DFT results

In the lab, ZnCO3 (R-3c) shows a volume of 9.39 Å³/atom (diffraction). Within r²SCAN, orthorhombic zinc carbonate (ZnCO3) (Pnma) is found to have a volume of 9.7 Å³/atom. Within r²SCAN, BaAuGa (P213) is found to have a volume of 28.2 Å³/atom. Within r²SCAN+U+rVV10, monoclinic NiCu3Cl8 (C2/m) is found to have a volume of 20.5 Å³/atom. rhombohedral ordered YGa1.5Al1.5 (R-3m) was studied in r²SCAN, where its volume equals 19.3 Å³/atom. monoclinic Pu3LaBa4O12 (C2/m) was studied in r²SCAN+U, where its volume equals 17.3 Å³/atom. Within r²SCAN+rVV10, monoclinic Mo6InTe6 (C2/m) is found to have a volume of 26.6 Å³/atom. Within r²SCAN+rVV10, La4SiBiSe2 (P2/m) is found to have a volume of 30.9 Å³/atom. Within r²SCAN+rVV10, RbGdCuS3 (Cmcm) is found to have a volume of 24.7 Å³/atom. Within r²SCAN, tetragonal PuThNa2F8 (I-4m2) is found to have a volume of 14.9 Å³/atom. hexagonal Al3PdLa3Si2 (P-62m) was studied in r²SCAN, where its volume equals 22.3 Å³/atom. Within r²SCAN, orthorhombic In5CuIrLa (Imm2) is found to have a volume of 22.5 Å³/atom. Within r²SCAN, tetragonal Ga8CoDy2 (P4/mmm) is found to have a volume of 17.6 Å³/atom. Within r²SCAN, tetragonal Pt2Pd4La3Si6 (P4mm) is found to have a volume of 18.3 Å³/atom. C9H16N2O7S (P21) was studied in r²SCAN+rVV10, where its volume equals 9.4 Å³/atom. Within r²SCAN, YPdSn (P-62m) is found to have a volume of 21.7 Å³/atom. Within r²SCAN, tetragonal ZnCdLiF6 (P42nm) is found to have a volume of 12.0 Å³/atom. Within r²SCAN, CeRh4B4 (P42/nmc) is found to have a volume of 11.8 Å³/atom. tetragonal Al2Pt9Hf (P4/mmm) was studied in r²SCAN, where its volume equals 15.2 Å³/atom. BaPb2SnBr8 (P2/m) was studied in r²SCAN+rVV10, where its volume equals 37.1 Å³/atom. antiperovskite AlLu3C (Pm-3m) was studied in r²SCAN, where its volume equals 21.0 Å³/atom. Within r²SCAN, monoclinic HfRhCa2O6 (P21/c) is found to have a volume of 12.0 Å³/atom. triclinic C16H12BrNO (P-1) was studied in r²SCAN+rVV10, where its volume equals 9.9 Å³/atom. Within r²SCAN+rVV10, trigonal CeNaRbBr6 (P-31c) is found to have a volume of 37.5 Å³/atom. Within r²SCAN+rVV10, BaSrSiSe4 (P21/m) is found to have a volume of 28.8 Å³/atom. V3CrAl2 (Cmmm) was studied in r²SCAN, where its volume equals 14.3 Å³/atom. Within r²SCAN+rVV10, monoclinic In4IrS2 (C2/m) is found to have a volume of 23.7 Å³/atom. Within r²SCAN+U+rVV10, trigonal MnLiRb2Br6 (P-3m1) is found to have a volume of 29.0 Å³/atom. MnInBr2F (P4/mmm) was studied in r²SCAN+U+rVV10, where its volume equals 23.9 Å³/atom. monoclinic Mn3Cr2C2 (C2/c) was studied in r²SCAN, where its volume equals 10.2 Å³/atom. MgFe6Sn6 (P6/mmm) was studied in r²SCAN, where its volume equals 17.2 Å³/atom. monoclinic C21H15FO2 (P21) was studied in r²SCAN+rVV10, where its volume equals 9.5 Å³/atom. Within r²SCAN+U, CoPO4·H2O (C2/c) is found to have a volume of 9.6 Å³/atom.